DFT results

formula  symmetry  system  theory  remark  result  experimental value
InAlO3  R3c  -  DFT-PBEsol  -  hole mass (harmonic mean over directions) 2.686 m_e; shear modulus (Hill average) 101.8 GPa; Young's modulus (Hill average) 257.1 GPa; elastic constant C11 375.9 GPa; elastic constant C12 155.3 GPa  -
Co$_{2}$ZrWO$_{8}$  No. 38  -  DFT-PBE  not the ground state; doubtful: the gap is so narrow that the bands may be inverted  electron effective mass 1.65 m_e  -
ordered W$_{0.5}$Mo$_{0.5}$O$_{3}$  No. 51  -  PET-OMat-S (machine-learned potential)  -  volume 14.3 Å³/atom  -
trigonal S2Te2VW  P3m1, No. 156  ε_biax = +3% in the (0001) plane  r2SCAN+rVV10  -  magnetic moment 0.18 μB/atom  -
NaLiTa2O6  R3  -3% uniaxial strain along [1-100]  DFT-PBEsol  -  volume 11.1 Å³/atom  -
wurtzite GaP  No. 186  -  GFN1-xTB (tight binding)  -  transverse speed of sound in a polycrystal 3.248 km/s; elastic Debye temperature 380.6 K  GaP (F-43m): transverse speed of sound 3.75 km/s; GaP (sphalerite, F-43m): Debye temperature 446 K
La2LuAlO6  C2/m  -  DFT-PBEsol  -  electron effective mass 1.07 m_e  -
In5ScN6  P31m  -  WC  -  calculated band gap 0.64 eV  -
CoAgAl  No. 107  +1.6% [001] uniaxial strain  DFT-PBE  -  mean Fermi velocity 4.354 10⁵ m/s; energy relative to the unstrained cell 0.726 meV/atom; uniaxial stress, positive in tension 1.052 GPa  -
TiMo  No. 221  -  PET-MAD-S 1.6 (machine-learned potential)  -  formation energy -0.07 eV/atom  -
HfNbO4  Pmn21  -  DFT-PBE  -  density 7.438 g/cm³; mean distance to the nearest neighbour 2.053 Å; lattice constant a 3.121 Å; lattice constant b 9.777 Å; lattice constant c 4.908 Å; mean distance from the Nb site to its 6 nearest neighbours 2.076 Å  -
HgZnSSe  P3m1  -  Stillinger-Weber (force field)  -  bulk modulus 71 GPa  -
Nb$_{2}$CN  No. 123  +4.5% [100] uniaxial strain  DFT-PBE  -  volume 11.2 Å³/atom  -
CdZnSSe  P3m1  -  PBE+D3(BJ)  -  hole mass (harmonic mean over directions) 0.266 m_e  -
TiO$_{2}$  No. 180  -  DFT-HSE06  -  calculated band gap 4.99 eV  TiO2 (phase not stated): band gap 3.2 eV (pure)
B2 CoFe  No. 221  -  LAK  -  density of states within about 0.2 eV of the Fermi level 0.259 states/eV per atom; mean Fermi velocity 8.231 10⁵ m/s; spin polarisation near the Fermi level 1.75 %; largest spin moment on one atom 3.159 μB  ordered moment 2.8 μB (for Fe, ordered alloy, approximate, neutron diffraction and magnetization)
Si$_{2}$CO$_{6}$  No. 5  -  DFT-r2SCAN  -  formation energy -2.30 eV/atom  -
CuPt-ordered In$_{0.5}$Al$_{0.5}$P  -  -  PBE0@PBE  -  calculated smallest direct gap 2.794 eV  In0.5Al0.5P (alloy, F-43m): smallest direct gap 2.61 eV (film, 6e+17 carriers per cm³, p-type cladding layer in laser structure, photoreflectance)
B2 RuAl  Pm-3m  +2% biaxial strain in the (111) plane  DFT-PBEsol  without LO-TO splitting  highest zone-center phonon 334 cm-1  -
IrNiCu$_{4}$Ga$_{4}$  No. 99  -  PW91  -  formation energy -0.08 eV/atom  -
wurtzite GaAs  No. 186  +3.6% [11$\bar{2}$0] uniaxial strain  GFN1-xTB (tight binding)  -  volume 24.5 Å³/atom  unstrained GaAs (F-43m): volume 22.59 Å³/atom (diffraction)
MgZr$_{2}$O$_{5}$  No. 63  -1.5% isotropic strain within the (001) plane  MACE-MPA-0 (machine-learned potential)  -  energy relative to the unstrained cell 5.730 meV/atom; mean in-plane stress, positive in tension -4.447 GPa  -
rhombohedral Sb$_{2}$Te$_{3}$  -  -  r2SCAN+D3(BJ)  -  lattice constant a 4.282 Å; lattice constant c 30.86 Å; density 6.365 g/cm³; mean distance to the nearest neighbour 3.032 Å  a = 4.25, c = 30.4 Å (tetradymite type, hexagonal axes), density 6.52 g/cm³ (rhombohedral, 298 K)
CuAlO$_{2}$  No. 99  -  DFT-PBE  -  lowest optical phonon at the zone centre (negative if imaginary) -311.7 cm⁻¹  -